DFT results

Within PBEsol, Be2Zn2SeSTe2 in P3m1, trigonal is found to have a cell parameter a of 3.913 Å, a c lattice constant of 13.04 Å, a mass per unit volume of 4.946 g/cm³ and an average nearest-neighbour interatomic distance of 2.361 Å. Within PBEsol, zinc-blende HgSe in F-43m is found to have a cell volume per atom of 29.0 A^3/atom. In experiments on it, the volume is 28.15 Å³/atom (diffraction). Zn2SSe in R3m, rhombohedral was studied in PBEsol, where its softest optical mode frequency at q = 0 (negative if unstable) equals 60.82 cm-1 and its mean clamped-ion dielectric constant equals 6.725. Within PBE, La5Mn3In2 in I213, cubic is found to have a cell volume per atom of 27.7 A^3/atom. Within PBEsol, Sr2TiSnO6 in Pmm2, orthorhombic (remark: doubtful: it includes the strain energy of another functional's geometry) is found to have an E_f of -2.69 eV atom⁻¹. Within PET-OMat-S (machine-learned potential), HfTiN2 in P-3m1 is found to have a G_Hill of 124.3 GPa, a Hill Young's modulus EH of 316.2 GPa, a C11 of 392.7 GPa, a C12 of 94.66 GPa, a C13 of 160.7 GPa and a C33 of 505.0 GPa. TlPbI2Br in P4/mmm, tetragonal was studied in MACE-MPA-0 (machine-learned potential) (remark: without LO-TO splitting), where its ω_max(Γ) equals 91 cm-1. YAlO3 in R-3c (+2.25% biaxial strain in the (0001) plane, other dimensions held) was studied in PBEsol, where its energy difference ΔE with respect to the unstrained lattice equals 15.93 meV atom⁻¹ and its mean in-plane stress σ∥ (positive = tensile) equals 11.19 GPa. Within r²SCAN, Y2SiGeO7 in Cm, monoclinic (uniaxial strain ε = -3% along [010]) is found to have a longest Y bond length in the first coordination shell of 2.333 Å and a mean ε_trans of 0.928 %. Mo2Ti3N5 in Immm, orthorhombic was studied in PBEsol, where its E_f equals -1.32 eV atom⁻¹. Pt2GeSi in Pmc21, orthorhombic ((001)-plane biaxial strain: -1%) was studied in LDA, where its near-Fermi-level density of states (DOS, window half-width ≈ 0.2 eV) equals 0.236 states/eV per atom. Sr2HfSnO6 in P4/mmm, tetragonal was studied in LDA, where its cell volume per atom equals 13.3 A^3/atom. Within PET-MAD-S 1.6 (machine-learned potential), Heusler LiPd2Ga is found to have a cell volume per atom of 13.6 A^3/atom. InGaSc2N4 in P3m1, trigonal (P3m1-ordered, unlike-pair fraction 30%) was studied in rSCAN (remark: doubtful: it includes the strain energy of another functional's geometry), where its E_f equals -1.11 eV atom⁻¹. Within PBEsol, calcium nitride chloride (Ca2NCl) in R-3m, rhombohedral (under uniaxial strain of -3% in the [0001] direction, other dimensions fixed) is found to have a static relative permittivity of 12.8. Ge5SiC2 in R3m (+1% biaxial strain in the (0001) plane) was studied in r²SCAN, where its near-Fermi-level density of states (DOS, window half-width ≈ 0.2 eV) equals 0.078 states/eV per atom. Within HSE06, Ga2Al2SbAs3 in Amm2, orthorhombic (uniaxial strain ε = -0.75% along [010]) is found to have a calculated smallest direct gap of 1.148 eV. Zn4ZrBi2As2 in P4/mmm, tetragonal was studied in MACE-MPA-0 (machine-learned potential), where its softest optical mode frequency at q = 0 (negative if unstable) equals 21.23 cm-1. Within LDA, Ge5Si in Imm2, orthorhombic (under uniaxial strain of -3% in the [100] direction, other dimensions fixed) (remark: without LO-TO splitting) is found to have an ω_max(Γ) of 410 cm-1. Within PBE, BaSrTi2O6 in Pmm2 is found to have an E_f of -3.12 eV atom⁻¹. Ti3ZrO8 in Cmmm, orthorhombic was studied in SevenNet-l3i5 (machine-learned potential), where its E_f equals -2.87 eV atom⁻¹. Within PBEsol, KNb4O5F in P4/mmm, tetragonal (+3.6% [100]/[001] shear strain) is found to have a near-Fermi-level density of states (DOS, window half-width ≈ 0.4 eV) of 0.238 states/eV per atom, an energy difference ΔE with respect to the unstrained lattice of 2.914 meV atom⁻¹ and a τ of 1.998 GPa. Within PBE, TiZrO4 in R-3m, rhombohedral (at p = 6 GPa) is found to have a hole effective mass (harmonic mean over directions) of 0.647 m₀. CsRbClI in P4mm, tetragonal ((001)-plane biaxial strain: -3.6%) was studied in optB88-vdW, where its energy difference ΔE with respect to the unstrained lattice equals 15.45 meV atom⁻¹ and its mean in-plane stress σ∥ (positive = tensile) equals -1.512 GPa.